Calculated properties

## Bi2S3, sheet, +2.4% biaxial strain in its plane
HSE06@PBE results
electron affinity: 5.38 eV

## Ga6PAs2Sb3 [P3m1], using the In6PAs2Sb3 cell parameters
r2SCAN results
minimum optical phonon frequency ω_min at the Γ point (imaginary modes negative): 33.02 cm-1

## ordered Zr0.25Ti0.75Si0.75Ge0.25 [Pm]
PBEsol results
volume per atom: 15.5 Å3/atom

## LiBF4 [Cmcm]
SevenNet-0+D3(BJ) (machine-learned potential) results
volume per atom: 10.5 Å3/atom
measured: LiBF4 (P3121): volume 12.67 Å³/atom (200 K, diffraction)

## CuAlTe2 [R-3m]
PBE results
theoretical density: 6.308 g/cm3
mean distance to the closest neighbouring atom: 2.825 Å
lattice parameter a: 4.015 Å
c: 19.55 Å
average Cu-site bond length (6 nearest neighbors): 2.817 Å
measured: CuAlTe2 (chalcopyrite, I-42d): density 5.5 g/cm³

## Sn3ZnO4 [Pmm2], (001) biaxial strain, ε = -0.75%
HSE06@PBE results
calculated minimum direct band gap: 2.253 eV

## BiSbS3, two-dimensional structure, in-plane strain: -0.8%, biaxial
PBE results
mean distance to the closest neighbouring atom: 2.748 Å
thickness between the outermost atoms: 6.635 Å
shortest bond length from Bi to its first coordination sphere: 2.730 Å
longest Bi bond length in the first coordination shell: 2.983 Å

## Cs2FI [P4/mbm]
GW (G0W0 from PBE) results
calculated band gap: 5.39 eV

## ScBiSe2Te [R3m]
PBE+D3(BJ) results
theoretical density: 6.611 g/cm3
mean distance to the closest neighbouring atom: 2.823 Å
lattice parameter a: 4.028 Å
c: 28.93 Å
average Bi-site bond length (6 nearest neighbors): 3.063 Å

## La2RuTiO6 [R-3]
PET-OMat-S (machine-learned potential) results
arithmetic mean of the Voigt and Reuss shear moduli: 60.77 GPa
VRH Young's modulus: 163.8 GPa
C11: 289.9 GPa
C12: 163.5 GPa
C13: 129.1 GPa
C33: 220.1 GPa

## PdAu2In3 [R3m], (0001) biaxial strain, ε = +1.5%
PBE results
volume per atom: 23.3 Å3/atom

## Ti4FeIr2Ni [R-3m]
PBEsol results
net magnetic moment μ: 0.03 Bohr magnetons per atom

## ordered Ba0.5Sr0.5TiO3 [P4/mmm]
MACE-MPA-0 (machine-learned potential) results
volume per atom: 12.7 Å3/atom

## BaMg2P2 [P-3m1]
PBEsol results
minimum optical phonon frequency ω_min at the Γ point (imaginary modes negative): 106.8 cm-1

## HfMn2 [P63/mmc], (11-20) biaxial strain, ε = -1%
LDA results
lattice parameter a: 4.760 Å
c: 7.873 Å
theoretical density: 12.26 g/cm3
mean distance to the closest neighbouring atom: 2.487 Å
shortest bond length from Hf to its first coordination sphere: 2.769 Å
longest Hf bond length in the first coordination shell: 2.949 Å
measured: unstrained HfMn2 (MgZn2 type, P63/mmc): a = 4.995, c = 8.213 Å (X-ray powder diffraction)

## In2NAs [P3m1]
r2SCAN results
near-Fermi-level density of states (DOS, window half-width ≈ 0.2 eV): 0.171 states/eV per atom
average Fermi velocity: 3.911 10⁵ m/s